| Crystal | Symmetry | Case | Theory | Remark | Volume per atom [Å³ per atom] | experiment |
|---|---|---|---|---|---|---|
| TiGaPt10P2 | I4/mmm | - | PBEsol | - | 14.9 | - |
| ordered Sn₂PbS₁.₅Te₁.₅ | #6 | - | PBEsol | - | 28.1 | - |
| Cu₈Ge | #139 | at 10 GPa | PBEsol | - | 11.2 | - |
| NiPtCuAl₃ | #25 | at 5 GPa | SG4 | - | 15.2 | - |
| NbRh₂Co | #123 | - | SCAN+rVV10 | - | 13.4 | - |
| Y₂GaAl₄Si | #38 | -1.5% biaxial strain in the (001) plane | HSE06 | - | 18.8 | - |
| Co₂Cu₃In₅ | #156 | - | SevenNet-l3i5 (machine-learned potential) | doubtful: it relaxed to a cell whose proportions differ from the given one's by over 8% | 18.5 | - |
| C12H12N2Te2 | P-1 | at 1.5 GPa | r²SCAN+D3(BJ)-ATM | - | 10.3 | C12H12N2Te2 (P-1) at ambient pressure: volume 11.63 Å³/atom (93 K, diffraction) |
| FePd₆Ir | #123 | - | PET-OMat-S (machine-learned potential) | - | 14.8 | - |
| FeCoPtAu₅ | #25 | - | r²SCAN | - | 16.0 | - |
| C6F4I2 | P21/c | at 0.5 GPa | r²SCAN+D3(BJ) | - | 16.9 | C6F4I2 (P21/c) at ambient pressure: volume 17.39 Å³/atom (180 K, diffraction) |
| Gd₃Sn₇ | #65 | - | MACE-MPA-0 (machine-learned potential) | - | 26.6 | volume 25.91 Å³/atom (diffraction) |
| Cu3Au-type PtCu₃ | - | +1.5% uniaxial strain along [110] | r²SCAN | - | 12.6 | - |
| Sb₃SeS | #63 | - | r²SCAN+D3(BJ) | - | 26.8 | - |
| Hg2Zn3Se4Te | R3m | - | SevenNet-l3i5 (machine-learned potential) | - | 27.6 | - |
| CsRbSnF₆ | #149 | - | SevenNet-l3i5 (machine-learned potential) | - | 25.0 | - |